Formula, Symmetry, Case, Functional, Remark, Result, experimental value
diamond cubic Sn, -, (110) in-plane biaxial strain of +2.25%, MS2, -, density of states within about 0.2 eV of the Fermi level 0.066 states/eV per atom, -
Hf3MoAl2N2, P3m1, -, r2SCAN, -, volume 15.0 Å³ per atom, -
cristobalite-type BAsO4, -, at a pressure of 10 GPa, LDA, -, volume 9.6 Å³ per atom, BAsO4 (I-4) at ambient pressure: volume 11.26 Å³/atom (diffraction)
C3Si5, P-4m2, -, PBEsol, -, computed band gap 0.00 eV, -
Pt2Al3 intermetallic, P-3m1, uniaxial strain ε = +1% along [0001], PBE, -, computed band gap 0.00 eV, -
ordered Cd0.5Hg0.5Se, P-4m2, -, PBEsol, -, shear modulus (Hill average) 14.40 GPa; Young's modulus (Hill average) 39.54 GPa; highest zone-centre vibration of the computed cell 182.3 cm⁻¹; energy of mixing from HgSe and CdSe in the F-43m structure 4.437 meV/atom; Poisson's ratio (Hill average) 0.373; longitudinal speed of sound in a polycrystal 3.222 km/s, -
fluorite CdF2, -, -, r2SCAN+rVV10, -, shear modulus (Hill average) 35.92 GPa; Young's modulus (Hill average) 97.88 GPa; elastic constant C11 194.4 GPa; elastic constant C12 80.53 GPa; elastic constant C44 26.16 GPa, "shear modulus 32.62 GPa (fluorite, 295 K, Hill average of single-crystal constants, ultrasonic pulse), C11 184 GPa (fluorite, single crystal, 295 K), C12 67 GPa (cubic), C44 21.8 GPa (cubic)"
ordered In0.5Ga0.5N, P3m1, (0001) in-plane biaxial strain of -1.2%, PBEsol on HSE06 bands + spin-orbit coupling, -, "electron mobility at 300 K (mean over directions) 1629 cm²/(V s); electron mobility at 300 K (in the strained plane, on average) 1491 cm²/(V s); electron mobility at 300 K (normal to the strained plane) 1906 cm²/(V s); hole mobility at 300 K (mean over directions) 48.33 cm²/(V s); hole mobility at 300 K (in the strained plane, on average) 56.10 cm²/(V s); hole mobility at 300 K (normal to the strained plane) 32.77 cm²/(V s)", -
ScPb3S4 (scandium lead sulfide), Pm-3m, -, vdW-DF-cx, doubtful, density of states within about 0.4 eV of the Fermi level 0.471 states/eV per atom, -
lonsdaleite Si, -, at a pressure of 4 GPa, PBE, -, volume 19.6 Å³ per atom, Si (Fd-3m) at ambient pressure: volume 20.02 Å³/atom (diffraction)
D022 TaAl3, -, -, PBE, -, density of states within about 0.2 eV of the Fermi level 0.155 states/eV per atom; mean Fermi velocity 3.493 10⁵ m/s, -
NaIn, Fd-3m, -, LDA (VWN), -, density of states within about 0.2 eV of the Fermi level 0.244 states/eV per atom; mean Fermi velocity 7.650 10⁵ m/s, -
AlB2-type NbB2, P6/mmm, at 4 GPa, PBEsol, -, volume 9.0 Å³ per atom, -
rock-salt SnSe, Fm-3m, -, PBE, -, shear modulus (Hill average) 29.11 GPa; Young's modulus (Hill average) 72.96 GPa; elastic constant C11 124.6 GPa; elastic constant C12 11.60 GPa; elastic constant C44 18.04 GPa; Poisson's ratio (Hill average) 0.253, "SnSe (Pnma): shear modulus 9.7 GPa (ultrasonic pulse echo), Young's modulus 26.4 GPa (ultrasonic pulse echo), Poisson's ratio 0.37 (ultrasonic pulse echo)"
LuNi2 Laves phase, Fd-3m, -, LDA, -, density of states within about 0.2 eV of the Fermi level 0.577 states/eV per atom, -
ordered In0.5Al0.5P, P-4m2, lattice fixed to that of GaAlP2, PBEsol, -, mean electron mass 0.31 electron masses, -
CaC2-I, I4/mmm, -, PBE0@PBE, -, computed smallest direct gap 4.506 eV, -
Ni3Sn2O2 (nickel tin oxide), R-3m, -, PW91, -, density of states within about 0.2 eV of the Fermi level 0.417 states/eV per atom, -
alpha-CsCl, Pm-3m, -, r2SCAN, -, shear modulus (Hill average) 11.18 GPa; Young's modulus (Hill average) 27.97 GPa; elastic constant C11 37.49 GPa; elastic constant C12 9.35 GPa; elastic constant C44 9.58 GPa, "shear modulus 10 GPa (cubic, 293 K, polycrystal average from single-crystal data), Young's modulus 25 GPa (cubic, polycrystal, 293 K), C11 36.44 GPa (single crystal, 298 K), C12 9.2 GPa (single crystal, 293 K, ultrasonic), C44 8 GPa (single crystal, 293 K, ultrasonic)"
In2AlP2As, I-4m2, -, PBEsol, -, mean electron mass 0.08 electron masses, -
antifluorite Mg2Ge, -, -, PBE, -, shear modulus (Hill average) 42.90 GPa; Young's modulus (Hill average) 100.2 GPa; elastic constant C11 108.6 GPa; elastic constant C12 21.13 GPa; elastic constant C44 42.37 GPa, "shear modulus 46.9 GPa (single crystal, isotropic average of measured single-crystal elastic constants), C11 117.9 GPa, C12 23 GPa (sound velocities), C44 47 GPa (single crystal, 298 K, adiabatic)"
Ga3P2As, I-4m2, -, PBEsol, -, elastic Debye temperature 394.4 K, -
D022 TiAl3, -, uniaxial strain ε = -0.8% along [001], PBEsol, -, "resistivity times mean free path, ρλ (in the basal plane) 13.92 10⁻¹⁶ Ω m²; resistivity times mean free path, ρλ (along c) 14.90 10⁻¹⁶ Ω m²; energy relative to the unstrained cell 0.779 meV/atom; uniaxial stress, positive in tension -1.760 GPa", -
SnGe, F-43m, "+1.6% biaxial strain in the (001) plane, other dimensions held", r2SCAN, -, mean distance to the nearest neighbour 2.682 Å; shortest distance from Sn to its first shell of neighbours 2.682 Å; longest distance from Sn to its first shell of neighbours 2.682 Å, -
TiPdSi (titanium palladium silicide), F-43m, lattice fixed to that of HfPdSi, PBEsol, -, mean distance to the nearest neighbour 2.598 Å; mean distance from the Ti site to its 4 nearest neighbours 2.598 Å, -
Pt2GeSi, P4/mmm, -, PET-OMat-S (machine-learned potential), doubtful: the cell is unstable against strain in DFT, elastic constant C11 156.3 GPa; elastic constant C12 154.3 GPa; elastic constant C13 87.29 GPa; elastic constant C33 208.4 GPa; elastic constant C44 -16.87 GPa, -
CaZn2P2 (calcium zinc phosphide), P-3m1, -, revTPSS, -, computed band gap 0.81 eV, -
RhNiAl2 intermetallic, P4/mmm, -, MACE-MPA-0 (machine-learned potential), -, volume 12.8 Å³ per atom, -
TiHfCP, P4/mmm, -, r2SCAN, without LO-TO splitting, top optical phonon 518 cm⁻¹, -
B2 RuAl, -, (001) in-plane biaxial strain of -2%, PBEsol, -, resistivity at 300 K 6.4 μΩ cm, "unstrained RuAl (Pm-3m): resistivity 14.3 μΩ cm (polycrystal, 300 K, van der Pauw)"
CsCl-type HfOs, -, -, PBEsol, -, lattice constant a 3.225 Å; density 18.26 g/cm³; mean distance to the nearest neighbour 2.793 Å, a = 3.239 Å (diffraction)
W2NbC3, P-6m2, -, r2SCAN, -, "elastic constant C33 892.3 GPa; elastic constant C44 202.3 GPa; Drude plasma energy (mean over directions) 3.990 eV; Drude plasma energy (in the basal plane) 4.676 eV; Drude plasma energy (along c) 2.005 eV; resistivity times mean free path, ρλ (mean over directions) 14.51 10⁻¹⁶ Ω m²", -